First-principles data

With r2SCAN+U, we obtain for Mg7Ni16O32Sn (I-42m) (remark: the magnetic order is undecided) a largest local moment of 1.24 μ_B, a magnetic polarization J of 0.37 T, an absolute spin polarisation at the Fermi level of 100 % and an energetic preference for ferromagnetism over the lowest-lying alternative ordering of 6 meV per magnetic atom.
With HSE06, as a correction to r2SCAN+rVV10, we obtain for the (010) facet of O7SeTe2 (Pmn2_1) an ionization energy I from DFT-HSE06 of 8.96 eV and an electron affinity χ of the lowest-energy surface calculated with HSE06 of 4.36 eV.
With DFT-r2SCAN, we obtain for Cd31Se32W (Pm-3m) a modulus of rigidity of 33 GPa and a tensile modulus of 84 GPa.
With DFT-r2SCAN, we obtain for Zr5Si4 (P21/c) (no spin) a calculated bandgap of 0.00 eV.
With HISS, we obtain for TlBS2 (R-3m) a calculated E_g (HISS) of 2.75 eV and a calculated smallest vertical gap relative to the band gap E_g, both from HISS of 0.15 eV.
Calculations on GeO8Ti3 (Cmmm) with DFT-r2SCAN yield a crystal density of 4.70 g cm⁻³, an energy relative to competing phases of 32 meV atom⁻¹ and an energy of cohesion of 6.31 eV/atom.
Calculations on monazite-type AsLaO4 (P2_1/c) with DFT-HSE06 yield a calculated E_g (direct) of 6.51 eV.
With DFT-HSE06, we obtain for bixbyite-type O3Pr2 (remark: 4f levels left out) a calculated bandgap of 5.04 eV. Measurements on O3Pr2 (P-3m1) find an optical gap of 3.9 eV (at an unstated temperature, on a single crystal).
Calculations on Ag4La3Sn4 (Immm) with DFT-r2SCAN yield a modulus of rigidity of 42 GPa and a tensile modulus of 105 GPa.
Calculations on Mg15ZnC8 (F-43m) with r2SCANh yield a V/N of 13.1 Å^3/atom.
With DFT-r2SCAN, we obtain for the (001) facet of Ge6Pt4Y3 (P2_1/m) (remark: on (001), next to Pt and Y) a dissociation barrier of adsorbed H2 (r2SCAN) of 0.15 eV, a DFT-r2SCAN transition-state energy for bond cleavage in H2 of -0.03 eV and a r2SCAN energy of H2 fragments coadsorbed on neighboring sites of -0.75 eV.
Calculations on the (710) surface of V3W4Mo4 (C2/m) with DFT-r2SCAN yield a specific surface energy of 3.36 J m⁻².
With RPBE, we obtain for the (100) facet of HfNTi2 (Cmmm) a H adsorption energy (RPBE) of -1.043 eV.
With DFT-r2SCAN, we obtain for Au6BaMg12 (R-3m) a magnetic moment per atom of 0.00 μB/atom.
With DFT-r2SCAN, we obtain for Bi2MnY6 (P-62m) a magnetic moment per atom of 0.15 μB/atom.
Calculations on Al3Pt5 (Pbam) with DFT-r2SCAN yield a calculated bandgap of 0.00 eV.
With DFT-r2SCAN, we obtain for the (10-14) facet of B36Sc8SnTi9 (R-3m) an E_vac − E_F of 3.98 eV.
With r2SCAN+rVV10, we obtain for AgSn3Te4 (R-3m) a magnetic moment per atom of 0.00 μB/atom.
With r2SCAN+U, we obtain for O8SrV3 (C2/m) a bulk elastic modulus of 60 GPa.
Calculations on In15NiP8Sb8 (C2) with r2SCAN+rVV10 yield a V/N of 28.9 Å^3/atom.
Calculations on the (010) facet of Eu (Cmme) with r2SCAN+rVV10 yield a specific surface energy of 0.67 J m⁻².
Calculations on Nb2PtTe6 (C2/m) with r2SCAN+rVV10 yield an E_f of -0.48 eV/atom.
Calculations on InNbRh2 (I4/mmm) with r2SCAN+rVV10 yield an E_f of -0.53 eV/atom.
Calculations on substitutional phosphorus on the tellurium site in MgTe5Zn4 (P3m1) with the study of a defect (r2SCAN+rVV10, against HSE06's band edges, with one trapped carrier's self-interaction removed) yield a defect formation energy E_f (E_F at midgap, most favorable chemical potentials) of 0.25 eV.
Calculations on the (310) surface of CuC6O4N6H4 (C2/m) with r2SCAN+rVV10 yield a specific surface energy of 0.34 J m⁻².
With r2SCAN+U, we obtain for Ba7O48PbW16 (C2/m) (remark: the magnetic order is undecided) a magnetic moment per atom of 0.22 μB/atom.
With DFT-r2SCAN, we obtain for the (100) facet of AsCuSe (Pbcn) an ionization energy of 4.52 eV.
With DFT-r2SCAN, we obtain for Ag6ZnSn (Pmm2) a calculated bandgap of 0.00 eV.
Calculations on Cu3Mn(IO3)6 (P-1) with DFT-r2SCAN yield a V/N of 14.6 Å^3/atom.
With DFT-r2SCAN, we obtain for AlFeMn (Pmmm) (remark: 55% if the elements aren't told apart) a Wulff area fraction of the main facet family of 36 %.
Calculations on In2K3Te4 (Pnnm) with r2SCANh yield a crystal density of 4.05 g cm⁻³ and an energy relative to competing phases of 57 meV atom⁻¹.
With r2SCAN+rVV10, we obtain for Ba2O3Pd (Immm) an E_f of -2.26 eV/atom.